1. VWS3Se (space group P3m1), pressure: 2 GPa: rVV10 electronic density of states near the Fermi level (within about 0.4 eV) 0.286 states/eV per atom, spin polarization near the Fermi level -33.52 %, max. atomic spin moment ms 0.768 Bohr magnetons
2. InS (space group P63/mmc): r²SCAN+D3(BJ) hole effective mass (harmonic mean over directions) 0.352 m₀
3. C4H9PO4Se (space group Pc): r²SCAN+D3(BJ) volume 11.0 Å³ per atom
4. β-MoNi4, biaxially strained by -2% in the (110) plane: DFT (r2SCAN) volume 11.1 Å³ per atom; vs measured: unstrained MoNi4 (I4/m): volume = 11.66 Å³/atom (diffraction)
5. AlB4N5 (space group I-4m2): DFT (r2SCAN) electron effective mass 0.49 m₀
6. Fe2Co5 (space group Immm): DFT-PBEsol electronic density of states near the Fermi level (within about 0.2 eV) 1.005 states/eV per atom, spin polarization near the Fermi level -52.52 %, max. atomic spin moment ms 2.474 Bohr magnetons
7. MgPb3Sn2S6 (space group P3m1): DFT-PBEsol (remark: without LO-TO splitting) ω_max(Γ) 274 cm⁻¹
8. Rb2MnFeC6N6 (space group Fm-3m): vdW-DF-cx (remark: doubtful: it includes the strain energy of another functional's geometry) formation energy per atom -0.15 eV per atom
9. BaPb2Hf3O9 (space group Cmmm): hybrid DFT (HSE06) volume 14.1 Å³ per atom
10. LiScInAl (space group Pmmm): SCAN+rVV10 electronic density of states near the Fermi level (within about 0.2 eV) 0.364 states/eV per atom, mean Fermi speed 6.551 10⁵ m/s
11. CsCuCoS2 (space group I-4m2), +4.5% [001] uniaxial strain: optB86b-vdW net spin moment 0.53 Bohr magnetons per atom
12. CeFeSi (space group P4/nmm), +1.5% biaxial strain in the (001) plane: DFT-PBEsol lattice parameter along the a axis 4.052 Å, lattice parameter c 6.503 Å, crystal density 6.968 g/cm³, average nearest-neighbour interatomic distance 2.516 Å, shortest center-to-vertex distance in the Fe coordination polyhedron 2.341 Å, maximum distance from Fe to its first-shell neighbors 2.341 Å; vs measured: unstrained CeFeSi (tetragonal, P4/nmm): a = 4.062, c = 6.752 Å (X-ray diffraction)
13. Pt4AgPdSi2 (space group Cm): OFR2 electronic density of states near the Fermi level (within about 0.2 eV) 0.360 states/eV per atom
14. WGe2 (space group I4/mmm): BEEF-vdW formation energy per atom 0.13 eV per atom
15. Mn2AlB2 MAB phase: PBEsol+SOC net spin moment 0.13 Bohr magnetons per atom
16. CrPtF6 (space group P-31c): DFT (r2SCAN) volume 12.1 Å³ per atom